Calculated properties

DFT-r2SCAN run on CaSrGe in No. 216 finished: mh* (harmonic average over directions) = 0.629 mₑ
optB88-vdW run on FeSi-type AlPd, (001) biaxial strain, ε = +2% finished: mean atomic volume = 15 Å³ per atom
PET-MAD-S 1.6 (machine-learned potential) run on baddeleyite-type TiO2 in No. 14, (001) biaxial strain, ε = +3% (remark: doubtful) finished: elastic strain energy = -12.74 meV per atom, mean in-plane normal stress in the tension-positive convention = -0.505 GPa
DFT-PBEsol run on ScSi2NbO8 in I-4 finished: ΘD (elastic) = 732.6 K
DFT-PBEsol run on Ru3Co2Al5 in P4/mmm (remark: doubtful: the k-mesh, or the interpolation on it, may be too coarse) finished: average DOS within approximately ±0.2 eV of the Fermi level = 0.651 states/eV per atom
optPBE-vdW run on Li2NbBiO6 in R-3 finished: E_f = -2.1 eV per atom
DFT (LDA) run on Cd3ZnSe2Te2 in R3m finished: mean atomic volume = 29 Å³ per atom
DFT-r2SCAN run on NaNCO in No. 160, external pressure of 2.5 GPa finished: mean atomic volume = 13 Å³ per atom [lab value: NaNCO (R3m) at ambient pressure: volume = 13.93 Å³/atom (diffraction)]
PET-OMAD-S (machine-learned potential) run on Al5PSb4 in No. 82 finished: incompressibility = 56 GPa
MACE-MPA-0 (machine-learned potential) run on Ga2Rb2SiGe in No. 187 finished: arithmetic mean of the Voigt and Reuss shear moduli = 20.51 GPa, polycrystalline Young's modulus (Hill) = 50.58 GPa, elastic constant C11 = 82.82 GPa, elastic constant C12 = 27.69 GPa, elastic constant C13 = 10.80 GPa, elastic constant C33 = 42.00 GPa
DFT-PBEsol run on Ti4AlN2S in P-6m2, on the lattice of Ti4AlC2S finished: ρ(300 K) = 33 μΩ-cm
DFT (LDA) run on Ga2SeS in R3m, +2% biaxial strain in the (0001) plane, other dimensions held finished: calculated bandgap energy = 0.8 eV
AM05 run on Al4SeS5 in No. 1 finished: average electron effective mass = 0.30 mₑ
MS-B86bl run on Y2MgB6 in No. 191 finished: average DOS within approximately ±0.2 eV of the Fermi level = 0.323 states/eV per atom
MGGAC run on Cu2BaO2 in No. 141 finished: calculated bandgap energy = 1.5 eV
DFT-r2SCAN run on CdCu2SiS2Se2 in No. 42, external pressure of 1 GPa (remark: without LO-TO splitting) finished: highest-frequency Γ mode without LO–TO splitting = 471 cm^-1
HISS run on Au2Ti in No. 10 finished: average DOS within approximately ±0.4 eV of the Fermi level = 0.289 states/eV per atom, spin polarization near the Fermi level = -0.12 %, maximum local spin moment = 1.577 μ_B
DFT-PBEsol run on GaCd2NaSe3S in No. 8 (remark: doubtful) finished: mean electronic dielectric constant ε∞ = 6.317, orientationally averaged refractive index in the long-wavelength limit = 2.513
DFT-PBEsol run on NbAgKRbO4 in No. 82 finished: E_f = -1.8 eV per atom
DFT-r2SCAN run on AlMnRh2 in No. 123 finished: E_f = -0.8 eV per atom
DFT-r2SCAN run on AgCuSr in No. 187 finished: phonon-limited in-plane resistivity ρab at 300 K = 7.061 μΩ-cm, 300 K lattice-scattering resistivity along c = 14.82 μΩ-cm, total EPC strength λ = 0.223, mean free path le of conduction electrons at 300 K = 18.54 nm
DFT (LDA) run on AlPdF6 in No. 12 finished: average DOS within approximately ±0.2 eV of the Fermi level = 0.731 states/eV per atom
DFT-PBEsol run on Na2KPOS3 in No. 8, (001) biaxial strain, ε = +4.5% finished: min. optical phonon freq. at Γ (imag. as negative) = 62.33 cm^-1, mean electronic dielectric constant ε∞ = 3.515, orientationally averaged refractive index in the long-wavelength limit = 1.875
DFT-PBEsol run on BaScPd2Ga2 in P-3m1, on the lattice of BaYPd2Ga2 finished: average DOS within approximately ±0.2 eV of the Fermi level = 0.775 states/eV per atom, Drude ħω_p (rms average over x, y and z) = 3.669 eV, ab-plane unscreened plasma frequency = 4.097 eV, direction-averaged resistivity scaling figure of merit (ρ0λ) = 15.38 10⁻¹⁶ Ω m², product of resistivity and electron mean free path in the ab plane = 13.13 10⁻¹⁶ Ω m², ρλ along the c-axis = 23.41 10⁻¹⁶ Ω m²